Calculated properties

ordered Ge0.375Si0.625 (No. 8) was studied in Tersoff (force field) (remark: without LO-TO splitting), where its maximum zone-center phonon frequency (no LO-TO splitting) equals 512 cm-1.
Within r2SCAN, In6As5N (No. 157) ((0001) biaxial strain, ε = -2.4%) is found to have a volume per atom of 24.9 Å3/atom.
Within SevenNet-l3i5 (machine-learned potential), SnGe3Si8 (No. 156) (-1% uniaxial deformation along [0001]) is found to have a strain energy per atom of 0.794 meV/atom and a σ_uniaxial (tensile > 0) of -1.145 GPa.
Ba2GaTaO6 (No. 123) was studied in PET-OMat-S (machine-learned potential), where its volume per atom equals 13.8 Å3/atom.
Within PBEsol, Mg3CuZn2O6 (No. 8) is found to have a net magnetization of 0.08 μ_B/atom.
ordered SnZr0.5Ti0.5O3 (No. 38) ((001) biaxial strain, ε = -0.75%) was studied in r2SCAN, where its a-axis lattice constant equals 7.780 Å, its b-axis length equals 5.772 Å, its cell parameter along the c axis equals 6.090 Å, its calculated density equals 5.738 g cm⁻³, its mean NN distance equals 1.961 Å and its shortest Sn–X distance (X in the first shell) equals 2.166 Å.
ordered Cd0.5Zn0.5MnTe2 (No. 160) (+0.8% uniaxial deformation along [11-20]) was studied in PBE, where its a-axis lattice constant equals 4.515 Å, its cell parameter along the c axis equals 43.99 Å, its calculated density equals 5.091 g cm⁻³, its mean NN distance equals 2.734 Å, its shortest Zn–X distance (X in the first shell) equals 2.685 Å and its d_max from Zn to its first coordination shell equals 2.747 Å.
Experimentally, InN (P63mc) has a volume of 15.39 Å³/atom (diffraction). wurtzite InN was studied in MS2, where its volume per atom equals 15.5 Å3/atom.